Computed values

## Ni2V2CaBaSb4 (space group C222)
vdW-DF results
density of states N(E) averaged over approximately E_F ± 0.4 eV: 0.680 states/eV per atom
spin polarization near E_F: 28.18 %
largest local magnetic moment (spin contribution): 1.817 μ_B

## Cd2Ag3 (space group Immm), -3% uniaxial strain along [001]
PET-OMat-S (machine-learned potential) results
remark: without LO-TO splitting
highest Γ-point phonon frequency: 132 cm⁻¹

## MnCoPtAl (space group F-43m)
HSE06 results
ΔE_f: -0.83 eV per atom

## Ag2AlGaO4 (space group P-6m2), 2 + 2 superlattice
PBEsol results
bulk modulus B_0: 163 GPa

## AgLiSO4 (space group I-4)
r2SCAN+D3(BJ) results
remark: without LO-TO splitting
highest Γ-point phonon frequency: 1097 cm⁻¹

## HfH2SeS (space group C2/m)
LDA results
remark: doubtful: it includes the strain energy of another functional's geometry
ΔE_f: -0.91 eV per atom

## strontium silver gallium nitride (SrAgGaN) (space group P4/nmm)
PET-MAD-S 1.6 (machine-learned potential) results
ΔE_f: -0.54 eV per atom

## V2NiSi2 (space group P4/mbm), on the lattice of Ti2NiSi2
WC results
density of states N(E) averaged over approximately E_F ± 0.2 eV: 0.977 states/eV per atom

## VNb2Mn3 (space group P4/mmm)
PBEsol results
elastic modulus C33: 468.6 GPa
elastic modulus C44: 67.12 GPa
isotropic Poisson ratio (VRH): 0.321
polycrystalline longitudinal elastic wave velocity v_l: 6.660 km s⁻¹
v_t (polycrystal): 3.419 km s⁻¹
θ_D from the mean sound velocity: 483.8 K

## VAu3SSe3 (space group R3m)
MN12-L results
remark: doubtful: the gap is so narrow that the bands may be inverted
direction-averaged hole mass m_h (harmonic mean): 0.371 m0

## AlB2P2As (space group I-4m2), (100)-plane biaxial strain: +3%, cell clamped out of plane
revM11 results
computed smallest direct gap: 6.206 eV

## Al3NPAs (space group Imm2)
r2SCAN0 results
computed bandgap: 2.15 eV

## TiTaC (space group R3m)
HSE06 results
remark: without LO-TO splitting
highest Γ-point phonon frequency: 700 cm⁻¹

## Cd4HgSSe4 (space group R3m), +1.6% biaxial strain in the (0001) plane
r2SCAN results
cell volume per atom: 28.8 Å3/atom

## zirconium tin platinum selenide (ZrSnPtSe6) (space group Cm)
HSE06+D3(BJ) results
computed bandgap: 1.06 eV

## yttrium scandium silver selenide (Y2Sc3AgSe8) (space group R3m)
HSE06 results
computed smallest direct gap: 2.314 eV

## NaAu (space group Fm-3m)
LC-ωPBE results
cell volume per atom: 26.6 Å3/atom

## WNi3Pd intermetallic (space group Cm)
rVV10 results
density of states N(E) averaged over approximately E_F ± 0.4 eV: 0.939 states/eV per atom

## silver silicide (Ag3Si) (space group Cmmm)
PBEsol results
polycrystalline longitudinal elastic wave velocity v_l: 4.091 km s⁻¹
v_t (polycrystal): 1.674 km s⁻¹
θ_D from the mean sound velocity: 223.1 K

## Zn2Ag2TeO6 (space group C2/m), under 16 GPa pressure
PBEsol results
remark: doubtful: the gap is so narrow that the bands may be crossed or inverted
computed smallest direct gap: 0.364 eV

## WCr5 intermetallic (space group Cmmm)
TM results
remark: doubtful: the run may have ended in a false, metastable or unconverged electronic or spin state
density of states N(E) averaged over approximately E_F ± 0.4 eV: 0.834 states/eV per atom
largest local magnetic moment (spin contribution): 0.000 μ_B

## strontium gold zinc silicide (Sr2Au2ZnSi5) (space group Amm2)
HSE06 results
cell volume per atom: 19.8 Å3/atom

## ordered VI0.75Br1.25 (space group Cm)
LDA results
remark: not the ground state; doubtful: it includes the strain energy of another functional's geometry
ΔE_f: -0.99 eV per atom

## TiGeO4 (space group Cmmm), under 10 GPa pressure
PBEsol results
cell volume per atom: 9.5 Å3/atom

## WSn3S2Se3 (space group P3m1)
rVV10 results
ΔE_f: -0.14 eV per atom

## ruthenium selenide (RuSe2) (space group P4_2/mnm)
r2SCAN results
computed bandgap: 0.00 eV
experiment: RuSe2 (Pa-3): band gap = 0.76 eV (single crystal, optical absorption)

## ordered Sr0.5Ca0.5O (space group P4/mmm), using the CaCdO2 cell parameters
r2SCAN results
remark: without LO-TO splitting
highest Γ-point phonon frequency: 473 cm⁻¹

## ordered HgSe0.5Te0.5 (space group P3m1), using the Cd2SeTe cell parameters
PBEsol results
remark: without LO-TO splitting
highest Γ-point phonon frequency: 172 cm⁻¹

## cubic spinel Ge2SiN4, +3% biaxial strain parallel to (111)
GLLB-SC results
computed smallest direct gap: 2.927 eV

## Zr2Si (space group I4/mcm)
HISS results
remark: without LO-TO splitting
highest Γ-point phonon frequency: 348 cm⁻¹

## vanadium boride (V2B3) (space group Cmcm), +2% biaxial strain parallel to (001)
HSE06 results
cell volume per atom: 8.4 Å3/atom
experiment: unstrained V2B3 (Cmcm): volume = 8.41 Å³/atom (diffraction)

## Rb2Sb2STe3 (space group P1)
r2SCAN+D3(BJ) results
CBM effective mass: 0.69 m0